| formula | symmetry | method | cell volume per atom [Å³/atom] | experiment |
|---|---|---|---|---|
| AlB2-type YB₂ | - | PBEsol | 12 | volume 11.98 Å³/atom (diffraction) |
| ZnTiF₆ | Fm3̄m | r²SCAN | 15 | - |
| Ca₂Sb | I4/mmm | r²SCAN | 32 | Ca2Sb (I4mm): volume 30.04 Å³/atom (diffraction) |
| Pr₂Mn₂Co₁₅ | R3̄m | r²SCAN | 13 | - |
| TmVO₃ | Pnma | r²SCAN | 11 | - |
| BiSc(BO₃)₂ | R3̄ | r²SCAN+rVV10 | 11 | - |
| Ba2O(SeO4) | C2/m | r²SCAN | 19 | - |
| HfZrC | C2/m | r²SCAN | 17 | - |
| Bi₂(SO₃)₂(SO₄) | C2/c | HSE06 | 15 | - |
| Hf₂Ni₃Si | P6₃/mmc | r²SCAN | 14 | - |
| Mg₂NbN₃ | P2₁/c | r²SCAN | 11 | - |
| Chevrel-phase AgMo₆Se₈ | - | r²SCAN | 21 | - |